Calculated properties

- Ru4SiP (space group P2_1/m): r2SCAN meta-GGA (remark: the magnetic order is undecided) largest atomic magnetic moment 0.38 μ_B, μ_0M 0.13 T, abs(P(E_F)) 29 %, lowest energy among non-FM spin configurations, referenced to FM 4 meV per magnetic atom
- Li2UO4 (space group Cmce): r2SCAN meta-GGA calculated E_g 2.41 eV
- RbNbO3 (space group R3m): r2SCAN meta-GGA density 5.48 g/cm3, E_compound − E_competing phases 28 meV atom⁻¹, E_coh 5.84 eV atom⁻¹
- BiCdO2Br (space group Amm2), (015) surface, against: water: band alignment (HSE06, as a correction to r²SCAN+rVV10) band-edge margin for hydrogen production at pH 7 with the HSE06 hybrid functional 0.61 eV, depth of the valence band edge below the water oxidation level at pH 7 with the HSE06 hybrid functional 1.21 eV, limiting driving force for water splitting at pH 7 (HSE06) 0.61 eV
- mercury in Al6Ga30N36: HSE06 configuration-coordinate curves (equal parabolas), with PBE+U band edges corrected to HSE06 hole-capture barrier energy 0.752 eV
- MgZnTe2 (space group I-42d): r²SCAN+rVV10 cell volume per atom 30.9 Å³/atom
- Na4BaO3 (space group C2/m): r2SCAN meta-GGA calculated minimum direct energy gap 2.84 eV
- K2ZnO2 (space group Ibam): an optimally tuned hybrid with spin-orbit coupling calculated E_g 4.93 eV
- LiCdPO4 (space group Pnma): r2SCAN meta-GGA calculated E_g 4.07 eV
- K5AlS4 (space group I222): r2SCAN meta-GGA formation energy from the elements -1.41 eV atom⁻¹
- CsHf2N3 (space group P-3m1): r2SCAN meta-GGA formation energy from the elements -1.47 eV atom⁻¹
- La3Cu2Si4 (space group P-62m): r2SCAN meta-GGA formation energy from the elements -0.77 eV atom⁻¹
- Ca3Cu2Si2 (space group Imm2): r2SCAN meta-GGA formation energy from the elements -0.39 eV atom⁻¹
- NaScO2 (space group Fd-3m): r2SCAN meta-GGA net magnetic moment μ 0.00 μ_B/atom
- RaSeS (space group Fmmm): r²SCAN+rVV10 formation energy from the elements -1.54 eV atom⁻¹
- BaSrSb (space group I4/mmm): r²SCAN+rVV10 density 4.77 g/cm3, E_compound − E_competing phases -10 meV atom⁻¹, E_coh 3.44 eV atom⁻¹, Fermi-level density of states 0.24 per eV per atom
- MgAl2O4 spinel (space group Fd-3m): r²SCAN+U, scaled to measurement E_em(Mn²⁺) from r²SCAN+U 2.44 eV
- CaSbAsO6 (space group P312): HSE06 hybrid DFT calculated E_g 5.08 eV
- CsBaInSe3 (space group Cmcm): r²SCAN+rVV10 net magnetic moment μ 0.00 μ_B/atom
- Sc2Zr3IrPt2 (space group Ama2): r2SCAN meta-GGA net magnetic moment μ 0.00 μ_B/atom
- Mo3As4 (space group C2/m): r2SCAN meta-GGA net magnetic moment μ 0.00 μ_B/atom
- BaCdZnF6 (space group Cmc2_1): r2SCAN meta-GGA formation energy from the elements -3.08 eV atom⁻¹
- Zr4Cu7Ga4 (space group P-43m): r2SCAN meta-GGA net magnetic moment μ 0.00 μ_B/atom
- Pt3Rh-covered Pt(111) subjected to +2% strain at T = 50 °C: PBE d-band centre position E_d -2.20 eV, minimum exchange energy with the second layer -0.31 eV, ΔE_ads(CO) -2.01 eV, metal–adsorbate stretching frequency of CO adsorbed atop 514 cm^-1, C-O bond stretching frequency of CO in the on-top position 2038 cm^-1
- CsMgCl3 (space group P6_3/mmc): r²SCAN+U, scaled to measurement E_em(Mn²⁺) from r²SCAN+U 1.83 eV
- Ra5Sc4O11 (space group Cmce): r2SCAN meta-GGA net magnetic moment μ 0.00 μ_B/atom
- FeSi2 (space group Cmcm): r2SCAN meta-GGA cell volume per atom 12.7 Å³/atom [expt.: FeSi2 (P4/mmm): volume = 12.47 Å³/atom (diffraction)]
- SnSi2O6 (space group C2/c): G0W0 from r²SCAN calculated QP gap at the G0W0 level 6.77 eV
- (102)-oriented ErPt2Si2 surface (space group I4/mmm): r2SCAN meta-GGA surface energy γ 1.43 J/m²
- (110)-oriented Li2PtAl surface (space group F-43m): r2SCAN meta-GGA surface energy γ 1.11 J/m²
- NaAlS2 (space group P3m1): r²SCAN+rVV10 net magnetic moment μ 0.00 μ_B/atom
- LiLuO2 (space group I41/amd): HSE06 hybrid DFT calculated minimum direct energy gap 5.89 eV